First-principles data

With HSE, we obtain for Mn substituting for Co in Sr2CoTeO6 [P21/c] (1 in 4) a calculated widest band gap in the vicinity of the Fermi level of 2.350 eV, a calculated energy gap between occupied and unoccupied states of 2.350 eV, a net spin magnetization integrated over the cell of 14 μB and a maximum local spin moment of 4.353 μB.
When undoped TiO2 (anatase, I41/amd) is measured, the band gap is 3.2 eV. With HISS, we obtain for Pd substituting for Ti in anatase TiO2 [I41/amd] (5.56% Pd) a calculated widest band gap in the vicinity of the Fermi level of 4.180 eV and a calculated energy gap between occupied and unoccupied states of 4.180 eV.
Calculations on the point defect Sb(P) (site 3 of 3) in triclinic Na2Ge3P3 [P-1] (1 of 18 replaced) with r²SCAN yield a calculated widest band gap in the vicinity of the Fermi level of 1.360 eV and a calculated energy gap between occupied and unoccupied states of 1.360 eV.
Calculations on the point defect Sb(Zn) in monoclinic Sr2ZnO2I2 [C2/m] (1 of 6 replaced) with HSE yield a calculated widest band gap in the vicinity of the Fermi level of 1.261 eV, a calculated energy gap between occupied and unoccupied states of 1.261 eV, a net spin magnetization integrated over the cell of 1 μB and a maximum local spin moment of 0.163 μB.
With TM, we obtain for the point defect V(S)[0] (site 2 of 3) in a sheet of Hf2PtS3Se3 (27 atoms/cell) (remark: doubtful) a calculated widest band gap in the vicinity of the Fermi level of 0.407 eV.
With HISS, we obtain for tetragonal Al2AsSb [I-42d] a calculated widest band gap in the vicinity of the Fermi level of 2.098 eV and a calculated energy gap between occupied and unoccupied states of 2.098 eV.
With HSE, we obtain for Pt substituting for Rh in Mg2RhBiO6 [R3] (1 in 4) a calculated widest band gap in the vicinity of the Fermi level of 1.298 eV and a calculated energy gap between occupied and unoccupied states of 0.000 eV.
Experimentally, LaVO4 (P21/c) has an optical gap of 3.4 eV (roughly, from a Tauc plot that assumes an indirect gap, at room temperature, by diffuse reflectance, on a polycrystal). With r²SCAN, we obtain for the point defect Rh(V) in monoclinic LaVO4 [P21/c] (1 of 4 replaced) a calculated widest band gap in the vicinity of the Fermi level of 1.261 eV and a calculated energy gap between occupied and unoccupied states of 1.261 eV.
With HSE, we obtain for HfTiGe2O8 [Imm2] a calculated widest band gap in the vicinity of the Fermi level of 3.410 eV and a calculated energy gap between occupied and unoccupied states of 3.410 eV.
Measurements on AgGaSSe (alloy, I-42d) find a band gap of 2.33 eV (nanostructure, UV-vis absorption edge extrapolation). With HSE, we obtain for the point defect Sb(Se) in orthorhombic AgGaSSe [I212121] (with 25% antimony) a calculated widest band gap in the vicinity of the Fermi level of 0.898 eV and a calculated energy gap between occupied and unoccupied states of 0.000 eV.
Calculations on the point defect Mn(Cu) in monoclinic Cu2CdGeS3Te [Cm] (1 of 8 replaced) with DD-RSH-CAM (remark: doubtful: the moment doesn't fit the electron count, so bands are partly filled on this k-mesh) yield a calculated widest band gap in the vicinity of the Fermi level of 1.047 eV, a calculated energy gap between occupied and unoccupied states of 0.000 eV, a net spin magnetization integrated over the cell of 4.75 μB and a maximum local spin moment of 4.519 μB.
Calculations on the point defect Au(Hg) in tetragonal Mg2CdHgSe4 [I-42m] (1 of 4 replaced) with AM05 yield a calculated widest band gap in the vicinity of the Fermi level of 0.779 eV and a calculated energy gap between occupied and unoccupied states of 0.000 eV.
Calculations on the point defect Be(B) in a sheet of UB2O6 (1 of 6 replaced) with GGA-PBEsol yield a calculated widest band gap in the vicinity of the Fermi level of 2.227 eV and a calculated energy gap between occupied and unoccupied states of 0.046 eV.
Calculations on a neutral Ta-on-Na antisite in NaLiTa2S4 [P-3m1] (72-atom cell) with HLE17 (remark: doubtful) yield a calculated widest band gap in the vicinity of the Fermi level of 0.336 eV.
Measurements on undoped ScCuO2 (3-layer polytype, R-3m) find an optical gap of 3.88 eV (powder, UV-vis absorption spectra). With PBEsol0, we obtain for the point defect In(Sc) in delafossite ScCuO2 [R-3m] (with 14.3% indium) a calculated widest band gap in the vicinity of the Fermi level of 4.314 eV and a calculated energy gap between occupied and unoccupied states of 4.314 eV.
With GW (G0W0 from r2SCAN), we obtain for the point defect Te(Pb)[0] (site 1 of 4) in triclinic Pb8S4Se3Te [P-1] (32 atoms/cell) a calculated widest band gap in the vicinity of the Fermi level of 0.346 eV and a calculated energy gap between occupied and unoccupied states of 0.346 eV.